Simulation summary

Y₆Pt₇Ag (R3̄) by MS2 -> density 11.72 g/cm³, states at Fermi level 0.56 per eV per atom
Cu₇Ag(001) surface (Pmmm) by r²SCAN -> work function 4.29 eV
MgHg₃SeS₃ (Pmm2) by r2SCAN+rVV10 -> formation energy -0.56 eV per atom
Nb₃ReOs(112̄6) surface (R3̄m) by r²SCAN -> surface energy 3.23 J/m²
Mn₂Ti₃SnO₁₂ (P4̄2₁m), element: O by r2SCAN+U -> energy of a vacancy of O in a face -0.49 eV
Al₂Si₂B₂O₅N₂(PO₄)(OH) (P1) by r²SCAN -> formation energy -2.52 eV per atom
ScTi₃Ni₁₂ (P6̄m2) by r²SCAN -> volume 11.6 Å³ per atom
Hf2Co (Fd-3m), (311) surface, no spin by r²SCAN -> surface energy 2.12 J/m²
CsSiF5 (C2) by r2SCAN+rVV10 -> formation energy -3.40 eV per atom
Sr₂Ca₅Cd₂Se₃S₆ (P3̄m1) by r2SCAN+rVV10 -> bulk modulus 62 GPa
LaAl(BO3)2 (R-3) by an estimate of Ce³⁺'s light (r2SCAN+U ΔSCF and a learned potential's force constants) -> estimated Stokes shift of Ce³⁺ 0.18 eV, estimated width of each of Ce³⁺'s two emission bands at 300 K 178 meV
RbIr₂B₂ (I4/mmm) by r2SCAN+rVV10 -> formation energy -0.26 eV per atom
BaRu₂Al₉ (P6/mmm), elements: metals by r²SCAN (remark: another defect is cheaper) -> energy of the cheapest swap of two unlike atoms 2.84 eV
B8 magnesium telluride by r²SCAN -> volume 26.2 Å³ per atom [experimental value: MgTe (P63mc): volume = 32.42 Å³/atom (diffraction)]
Cs2AsSe2 (P21/c) by r2SCAN+rVV10 -> shear modulus 6 GPa, Young's modulus 16 GPa
Ag₄Zn₄Sn₃O₁₂ (R3m), elements: metals by r²SCAN -> energy of the cheapest swap of two unlike atoms 1.76 eV
Zr₅Ge₃ (P6₃/mcm) by r²SCAN -> bulk modulus 129 GPa
Ta3Co2Si (Fd-3m), (111) surface by r²SCAN -> surface energy 2.96 J/m²
AsF5 (P63/mmc) by rev-vdW-DF2, from the elastic constants -> longitudinal sound speed of a polycrystal 2.22 km/s, shear sound speed of a polycrystal 1.19 km/s, Debye temperature from the elastic constants 154 K
Fe7Co8Te2 (P4mm) by r²SCAN (remark: the magnetic order is undecided) -> net magnetic moment 0.00 μB per atom
TiNbMo(101̄1) surface (P3m1) by PBEsol -> surface energy 2.61 J/m²
MgTiGa₂B₃ (R3̄m) by r²SCAN -> net magnetic moment 0.00 μB per atom
Ag₃SF (R3c) by r²SCAN -> net magnetic moment 0.00 μB per atom
ScHf₂Ge₃ (Pnma) by r²SCAN -> density 9.32 g/cm³, energy above competing phases 13 meV/atom, cohesive energy 5.48 eV/atom, states at Fermi level 0.44 per eV per atom
Sm₂NiSiI (P6̄m2) by r²SCAN -> formation energy -1.06 eV per atom
GdCu₁₈In₉Ga₈O₃₆ (P3̄m1) by r2SCANh -> volume 12.5 Å³ per atom
Cu24Al7Sn (Fm-3m) by r²SCAN -> formation energy -0.15 eV per atom
Pb₃ZrTi₂O₉ (Pmm2) by HSE06 -> calculated band gap 3.40 eV
Ca3N2 (C2/m) by r²SCAN -> shear modulus 28 GPa, Young's modulus 73 GPa
BaSn₂TeSe₂(011̄1) surface (P3̄m1) by r2SCAN+rVV10 -> surface energy 0.36 J/m²
BaThCuZnSi₂ (P2₁/m) by r²SCAN -> shear modulus 47 GPa, Young's modulus 116 GPa
Na₂MgSnSi₄O₁₂ (C2) by r²SCAN -> density 3.71 g/cm³, energy above competing phases -23 meV/atom, cohesive energy 5.75 eV/atom